First-principles data

- ordered InSnI$_{0.5}$Br$_{2.5}$ [Cm, #8]: DFT (PBEsol) transverse sound velocity v$_t$ of the polycrystalline aggregate 1.075 km s⁻¹, Debye temperature (elastic) 109.3 K
- As1 Ca4 F2 P1 [Pmm2, #25]: r2SCAN+D4 orientationally averaged effective hole mass (harmonic average) 0.381 m₀, highest Γ-point phonon frequency of the simulation cell 342.8 cm^-1, energy of mixing ΔE$_{mix}$ (reference states: Ca$_2$PF and Ca$_2$AsF, both in space group Pmmn) 1.684 meV per atom
- Au1 Sn1 [P$\bar{6}$m2, #187], same cell size and shape as AuAl: PET-OMat-S (machine-learned potential) wavenumber of the lowest-lying optical phonon at the Brillouin zone centre (negative if imaginary) 150.2 cm^-1
- Cs1 Li1 Te1 [Pnma, #62]: r2SCAN meta-GGA volume per atom 40.3 Å³/atom
- KTlPb2Cl6 [R3], +1% biaxial strain in the (10-10) plane: r2SCAN meta-GGA (remark: without LO-TO splitting) ω$_{max}$(Γ) 235 cm^-1
- Ge2 Nb3 Si1 W3 [P$\bar{6}$2m, #189]: HSE06 hybrid DFT (remark: without LO-TO splitting) ω$_{max}$(Γ) 484 cm^-1
- Ag2 Au3 Cu1 [C2/m, #12], under uniaxial strain of -1.5% in the [010] direction: EAM (force field) (remark: without LO-TO splitting) ω$_{max}$(Γ) 166 cm^-1
- cadmoselite (CdSe), biaxially strained by -1.5% in the (11$\bar{2}$0) plane: r2SCAN meta-GGA volume per atom 28.6 Å³/atom [experiment: unstrained CdSe (P63mc): volume = 28.05 Å³/atom (diffraction)]
- Ge1 Mg4 S5 [I4, #79]: HSE06 hybrid DFT volume per atom 18.1 Å³/atom
- Na2ThSb2 [P-3m1]: r2SCAN meta-GGA static k value 20.7
- Al1 Ga2 Ir3 Rh3 Sc3 [Imm2, #44]: AM05 (remark: doubtful: it includes the strain energy of another functional's geometry) energy of mixing ΔE$_{mix}$ (reference states: ScIrRhGa and ScIrRhAl, both in space group F$\bar{4}$3m) -0.869 meV per atom
- D019 Fe3Ga [P63/mmc], +0.8% biaxial strain in the (10-10) plane: DFT (PBEsol) total magnetic moment per atom 1.61 Bohr magnetons per atom
- Al2 La1 Mg2 Mn4 Sc1 [C222, #21]: PET-OMat-S (machine-learned potential) bulk modulus B 69 GPa
- Hf2 Ir1 [I4/mmm, #139]: DFT-LDA calculated energy gap 0.00 eV
- Be1 Cd2 S4 Zn1 [R3m, #160], under uniaxial strain of -1.2% in the [11$\bar{2}$0] direction: DD-RSH-CAM calculated energy gap 3.06 eV
- Al1 Ga2 N1 P2 [Imm2, #44], biaxially strained by -1% in the (001) plane: N12 E(ε) − E(0) 1.828 meV per atom, direction-averaged in-plane stress σ$_{ip}$ (positive for tension) -1.759 GPa
- Zr4C3P [Pm-3m]: DFT-LDA bulk modulus B 213 GPa
- Lu2SnN [R-3m]: SevenNet-l3i5 (machine-learned potential) wavenumber of the lowest-lying optical phonon at the Brillouin zone centre (negative if imaginary) 80.26 cm^-1
- As2 La2 O2 Pd1 Zn1 [P$\bar{4}$m2, #115]: MACE-MPA-0 (machine-learned potential) heat of formation -1.92 eV atom⁻¹
- Al1 As3 Ga5 P3 [P3m1, #156]: r2SCAN meta-GGA orientationally averaged effective hole mass (harmonic average) 0.214 m₀
- TaV2Pd2 [Fmmm]: HSE06 hybrid DFT density of electronic states g(E) within roughly 0.4 eV on either side of the Fermi level 0.629 states/eV per atom, highest Γ-point phonon frequency of the simulation cell 264.2 cm^-1, energy of mixing ΔE$_{mix}$ (reference states: Ta$_3$Pd$_2$ and V$_3$Pd$_2$, both in space group I4/mmm) 83.34 meV per atom
- Al3 As2 P1 [P3m1, #156], +2% [1$\bar{1}$00] uniaxial strain, lateral dimensions fixed: DSH calculated energy gap 2.17 eV
- GaAl4P5 [I-4], +0.5% biaxial strain in the (110) plane: DFT (PBEsol) calculated min. direct gap 1.880 eV
- C1 Ni2 [Pnnm, #58]: DFT-LDA density of electronic states g(E) within roughly 0.2 eV on either side of the Fermi level 0.245 states/eV per atom